Computed values

When B1 zinc monoxide (under an applied pressure of 3 GPa) is calculated with PET-OMAD-S (machine-learned potential) (remark: without LO-TO splitting), the highest zone-center phonon frequency is 266 cm⁻¹. As measured, ZnO (P63mc) has a highest zone-centre phonon of 552 cm⁻¹ (the silent B1 mode, at 10 K, by inelastic neutron scattering, on a single crystal).
We ran PBEsol on zinc-blende aluminium arsenide (+1% biaxial strain parallel to (111)) (remark: without LO-TO splitting) and found that its highest zone-center phonon frequency is 350 cm⁻¹. Experimentally, unstrained AlAs (zinc blende, F-43m) has a highest zone-centre phonon of 363 cm⁻¹ (Raman).
When B2 IrAl (#221) (-1% biaxial strain parallel to (001)) is calculated with PBEsol (remark: without LO-TO splitting), the highest zone-center phonon frequency is 299 cm⁻¹.
We ran GFN1-xTB (tight binding) on α-Ti (P63/mmc) (at 15 GPa) (remark: without LO-TO splitting) and found that its highest zone-center phonon frequency is 337 cm⁻¹.
We ran PET-MAD-S 1.6 (machine-learned potential) on LiCaF3 (#221) (remark: without LO-TO splitting) and found that its highest zone-center phonon frequency is 593 cm⁻¹.
When GaScIn2N4 (#160) is calculated with PBEsol (remark: without LO-TO splitting), the highest zone-center phonon frequency is 604 cm⁻¹.
When rhombohedral tetraaluminium tricarbide (#166) (ε_[0001] = +2.25%, uniaxial) is calculated with PBEsol (remark: without LO-TO splitting), the highest zone-center phonon frequency is 809 cm⁻¹. Experiment gives unstrained Al4C3 (R-3m) a highest zone-centre phonon of 864.4 cm⁻¹ (powder, Raman).
We ran PBEsol on ordered Mg0.5Zn0.5Se (#156) (remark: without LO-TO splitting) and found that its highest zone-center phonon frequency is 292 cm⁻¹.
When ordered Ta0.5Nb0.5Mo (#10) is calculated with MACE-MPA-0 (machine-learned potential) (remark: without LO-TO splitting), the highest zone-center phonon frequency is 220 cm⁻¹.
When AuCu3-type YSn3 (#221) is calculated with PBEsol (remark: without LO-TO splitting), the highest zone-center phonon frequency is 152 cm⁻¹.
When LiNbO3-type lithium metatantalate is calculated with PBEsol (remark: without LO-TO splitting), the highest zone-center phonon frequency is 906 cm⁻¹.
When fluorite-type LuH2 (Fm-3m) is calculated with vdW-DF-cx (remark: without LO-TO splitting), the highest zone-center phonon frequency is 1246 cm⁻¹. As measured, LuH2 (Fm-3m) has a highest zone-centre phonon of 1200 cm⁻¹ (powder, Raman spectroscopy).
When hexagonal close-packed metallic silver is calculated with PBE+rVV10L (remark: without LO-TO splitting), the highest zone-center phonon frequency is 163 cm⁻¹.
We ran PBEsol on TcSi (P213) (remark: without LO-TO splitting) and found that its highest zone-center phonon frequency is 439 cm⁻¹.
When SrCu2Se2 (I4/mmm) is calculated with PBEsol (remark: without LO-TO splitting), the highest zone-center phonon frequency is 187 cm⁻¹.
When Zn3S2Se (#119) is calculated with PBEsol (remark: without LO-TO splitting), the highest zone-center phonon frequency is 320 cm⁻¹.
When Pb2SnS2Se (I4/mmm) is calculated with PBEsol (remark: without LO-TO splitting), the highest zone-center phonon frequency is 168 cm⁻¹.
When fluorite-type CoSi2 (Fm-3m) (at 15 GPa) is calculated with GFN1-xTB (tight binding) (remark: without LO-TO splitting), the highest zone-center phonon frequency is 405 cm⁻¹.
We ran PET-OMAD-S (machine-learned potential) on AgSbTe2 (R-3m) (remark: without LO-TO splitting) and found that its highest zone-center phonon frequency is 147 cm⁻¹.
When MgZn2SSe2 (I-4m2) is calculated with PBE (remark: without LO-TO splitting), the highest zone-center phonon frequency is 329 cm⁻¹.
When hawleyite (cadmium(II) sulfide) (under an applied pressure of 4 GPa) is calculated with PBEsol (remark: without LO-TO splitting), the highest zone-center phonon frequency is 259 cm⁻¹. Experimentally, CdS (F-43m) has a highest zone-centre phonon of 246 cm⁻¹ (film, 4.1 nm, 100 K, in situ resonant Raman).
We ran PBEsol on ScGaAlN3 (#107) (remark: without LO-TO splitting) and found that its highest zone-center phonon frequency is 712 cm⁻¹.
When Ti2RuCu (P4mm) is calculated with PET-OMat-S (machine-learned potential) (remark: without LO-TO splitting), the highest zone-center phonon frequency is 294 cm⁻¹.
We ran GFN1-xTB (tight binding) on wurtzite boron monophosphide (+2% biaxial strain parallel to (0001)) (remark: without LO-TO splitting) and found that its highest zone-center phonon frequency is 770 cm⁻¹. When unstrained BP (zinc blende, F-43m) is measured, the highest zone-centre phonon is 794 cm⁻¹ (300 K, Raman scattering).
We ran PBEsol on fluorite-type barium dichloride (remark: without LO-TO splitting) and found that its highest zone-center phonon frequency is 166 cm⁻¹.
When InSbNAs (#156) is calculated with PBEsol (remark: without LO-TO splitting), the highest zone-center phonon frequency is 449 cm⁻¹.
We ran r2SCAN on RuIrPtCu (P3m1) (remark: without LO-TO splitting) and found that its highest zone-center phonon frequency is 259 cm⁻¹.
When TiSiC2 (#115) is calculated with LDA (remark: without LO-TO splitting), the highest zone-center phonon frequency is 774 cm⁻¹.
We ran PBEsol on caesium silver indium chloride double perovskite (remark: without LO-TO splitting) and found that its highest zone-center phonon frequency is 276 cm⁻¹. Experimentally, Cs2AgInCl6 (Fm-3m) has a highest zone-centre phonon of 298 cm⁻¹ (powder, Raman spectroscopy).
When VZn3 (#221) is calculated with LDA (remark: without LO-TO splitting), the highest zone-center phonon frequency is 288 cm⁻¹.
When rutile tin(IV) oxide (#136) (-1.5% biaxial strain parallel to (001)) is calculated with PBEsol (remark: without LO-TO splitting), the highest zone-center phonon frequency is 760 cm⁻¹. In experiments on unstrained SnO2 (rutile, P42/mnm), the highest zone-centre phonon is 779.5 cm⁻¹ (powder, 80 K, Raman spectroscopy).
When TaAg3 (#221) is calculated with r2SCAN (remark: without LO-TO splitting), the highest zone-center phonon frequency is 134 cm⁻¹.